DFT results

[VASP (PBE)] homoepitaxial Rh(100) film grown at 750 K and 60 ML/s: terrace diffusion barrier = 0.800 eV, step-down diffusion barrier = 1.03 eV, log₁₀ of the island number density in cm⁻² = 12.61, fraction of the seed layer still exposed at 1 ML = 25.5 %, proportion of atoms substituted into the seed layer by exchange = 0.0 %
[r2SCAN+rVV10] 2H-SnS₂: total magnetic moment per atom = 0.00 μB per atom
[r2SCAN+rVV10] monoclinic Cs₂Cu₄O₃ (space group C2/m, #12): E_form = -0.88 eV/atom
[r²SCAN] LuFe4Ge2 (space group Pnnm): total magnetic moment per atom = 1.37 μB per atom
[r²SCAN] La3Ni4B4C3 (space group I4/mmm), (001) surface, no spin: surface energy γ = 0.93 J/m^2
[HSE] CuScS2 (space group P3m1): calculated VBM–CBM gap = 1.86 eV [measured: band gap 2.05 eV (powder, diffuse reflection spectroscopy)]
[r2SCAN+rVV10] langbeinite-type Cs₂Mg₂W₃O₁₂: cell volume per atom = 16.7 A^3/atom [measured: volume 16.94 Å³/atom (296 K, diffraction)]
[r²SCAN] monoclinic Li₃Ca₃LaN₄ (space group Pm, #6): calculated minimum direct energy gap = 1.72 eV
[VASP (PBEsol with hybrid band edges)] 720 °C-grown Si with 10^18/cm³ B doping (remark: an upper limit): log₁₀(compensating charge density/cm⁻³) = 12
[r²SCAN] BaCuBi (space group P63/mmc): total magnetic moment per atom = 0.00 μB per atom
[r²SCAN] orthorhombic GaOCl (space group Pca2₁, #29): ρ = 3.27 g/cm3, signed distance to the hull of all other phases (positive above) = -14 meV per atom, cohesive energy of the solid = 4.08 eV/atom
[GGA-PBE] tetragonal Th₅Sn₃(1 0 1) slab (space group I4/mcm, #140): surface energy γ = 0.97 J/m^2
[r²SCAN] tetragonal Li₂WO₄ (space group I-42d, #122): ρ = 4.95 g/cm3, signed distance to the hull of all other phases (positive above) = 18 meV per atom, cohesive energy of the solid = 5.62 eV/atom
[r²SCAN] orthorhombic LaThAl₃ (space group Cmcm, #63): E_form = -0.46 eV/atom
[r²SCAN] BaSm2PtO5 (space group P4/mbm), (101) surface (remark: 4f levels left out): valence band maximum below the vacuum level = 4.27 eV
[r²SCAN] monoclinic Er₂FeSi₂ (space group C2/m, #12): ρ = 7.93 g/cm3, signed distance to the hull of all other phases (positive above) = 1 meV per atom, N(EF) = 0.36 per eV per atom
[r²SCAN] monoclinic Ba₂Pd₂Sn(3 1 -1) slab (space group C2/c, #15): surface energy γ = 0.56 J/m^2
[r²SCAN] rhombohedral Ba₃PH₃ (space group R-3c, #167): total magnetic moment per atom = 0.00 μB per atom
[r²SCAN] monoclinic Ba₄Pd₁₁Cd₂ (space group C2/m, #12): cell volume per atom = 21.8 A^3/atom
[our DFT code (r2SCAN)] 4H polytype of SiC containing 10^20.24 Al dopant atoms/cm³ after 2200 °C growth in a 10^−1 bar hydrogen ambient with anion share 1 followed by annealing at 1200 °C (remark: hydrogen from H2 or its compound with the anion, whichever gives it the lower chemical potential): base-10 logarithm of the hole concentration per cm³ = 19.87, decimal logarithm of the solubility in atoms per cubic centimetre = 20.65, supersaturation Δμ = -0.434 eV
[HSE] AlVO4 (space group R32): calculated VBM–CBM gap = 4.34 eV
[r²SCAN] half-Heusler ScPtSb (space group F-43m): total magnetic moment per atom = 0.00 μB per atom
[our DFT code (r2SCAN)] magnesium-doped GaAs with a dopant concentration of 10^16.4 cm⁻³, annealed at 400 °C after growth at 600 °C, an anion share of 0.2 and a hydrogen partial pressure of 10^−1 bar (remark: in holes, at the solubility limit): log₁₀ of the upper limit on doping in cm⁻³ = 18.60
[our DFT code (PBEsol)] HfO2: monoclinic HfO2 with 1 Ag, 1 C, 1 O and 1 H added, in charge state +2, structure 9c5c06: net change in energy since the start = -0.15 eV